Simulation summary

With DFT-r2SCAN, we obtain for monoclinic MoSr8Ba7O16 (space group C2/m) a volume per atom of 18.7 Å³ per atom.
With r2SCAN+U, we obtain for orthorhombic Mo8Ga7FeO32 (space group Fmm2) a volume per atom of 10.7 Å³ per atom.
With r2SCAN+U, we obtain for rhombohedral CrLaO3 a volume per atom of 11.8 Å³ per atom. When it is measured, the volume is 11.79 Å³/atom (diffraction).
Calculations on orthorhombic AlZnON (space group Pmc21) with r2SCANh yield a volume per atom of 11.0 Å³ per atom.
With DFT-r2SCAN, we obtain for hexagonal Ga2Pt3Nd (space group P6/mmm) a volume per atom of 18.0 Å³ per atom.
Calculations on antiperovskite Nd3PbN (space group Pm-3m) with DFT-r2SCAN yield a volume per atom of 25.3 Å³ per atom.
With HSE06+D3, we obtain for orthorhombic TaCsB2O6 (space group Pmn21) a volume per atom of 14.3 Å³ per atom. In the lab, it shows a volume of 14.41 Å³/atom (diffraction).
Calculations on Pt2ZnAl (space group Fm-3m) with DFT-r2SCAN yield a volume per atom of 14.3 Å³ per atom.
Calculations on orthorhombic BiNi3La3 (space group Cmcm) with r2SCAN+rVV10 yield a volume per atom of 22.8 Å³ per atom.
Calculations on Heusler GaPd2Sc with DFT-r2SCAN yield a volume per atom of 15.9 Å³ per atom. Experimentally, GaPd2Sc (Fm-3m) has a volume of 15.97 Å³/atom (diffraction).
Calculations on tetragonal AlCu5Pd2 (space group P4/mmm) with DFT-r2SCAN yield a volume per atom of 12.6 Å³ per atom.
Calculations on PbTi3O7 (space group P21/m) with DFT-HSE06 yield a volume per atom of 12.1 Å³ per atom.
With r2SCAN+rVV10, we obtain for B2 AlIr a volume per atom of 13.3 Å³ per atom.
With DFT-r2SCAN, we obtain for orthorhombic GeSCl2 (space group Pnna) a volume per atom of 30.7 Å³ per atom.
Calculations on Rb2Au3 (space group Immm) with DFT-r2SCAN yield a volume per atom of 29.2 Å³ per atom. Measurements on it find a volume of 28.51 Å³/atom (diffraction).
With DFT-r2SCAN, we obtain for tetragonal InBa2O3I (space group P4/nmm) a volume per atom of 22.5 Å³ per atom.
With r2SCAN+U, we obtain for triclinic Fe11O12 (space group P-1) a volume per atom of 10.3 Å³ per atom.
Calculations on triclinic MoTa15Zn8N32 (space group P1) with DFT-r2SCAN yield a volume per atom of 11.9 Å³ per atom.
With r2SCAN+U, we obtain for monoclinic VCa2O3 (space group C2/m) a volume per atom of 12.3 Å³ per atom.
With r2SCAN+rVV10, we obtain for orthorhombic MgLiAsO4 (space group Pnma) a volume per atom of 10.6 Å³ per atom.
Calculations on cubic AgCu4Tm (space group F-43m) with DFT-r2SCAN yield a volume per atom of 14.5 Å³ per atom.
Calculations on Mg2SnO4 (space group P4122) with DFT-r2SCAN yield a volume per atom of 11.5 Å³ per atom.
With DFT-r2SCAN, we obtain for monoclinic TaGaO4 (space group C2/m) a volume per atom of 12.5 Å³ per atom.
Calculations on GaAl3O6 (space group R-3) with DFT-r2SCAN yield a volume per atom of 8.8 Å³ per atom.
With r2SCAN+rVV10, we obtain for ScTe2 (space group Pnma) a volume per atom of 31.2 Å³ per atom.
With DFT-HSE06, we obtain for Ba3VO5 (space group I4/mcm) a volume per atom of 17.4 Å³ per atom.
Calculations on monoclinic Sn4Au5 (space group C2/m) (ISPIN = 1) with r2SCAN+rVV10 yield a volume per atom of 22.0 Å³ per atom.
With DFT-r2SCAN, we obtain for tetragonal AlOs3V2 (space group P4/mmm) a volume per atom of 13.5 Å³ per atom.
Calculations on rhombohedral SnInLi5 (space group R3m) with DFT-r2SCAN yield a volume per atom of 18.2 Å³ per atom.
With DFT-r2SCAN, we obtain for orthorhombic GaY3Te2 (space group Immm) a volume per atom of 28.4 Å³ per atom.
Calculations on Ag16In8Al8Se31S (space group P1) with HSEsol yield a volume per atom of 25.4 Å³ per atom.
With DFT-r2SCAN, we obtain for 3R-AlAgO2 a volume per atom of 11.0 Å³ per atom. In the lab, AlAgO2 (P63/mmc) shows a volume of 11.09 Å³/atom (diffraction).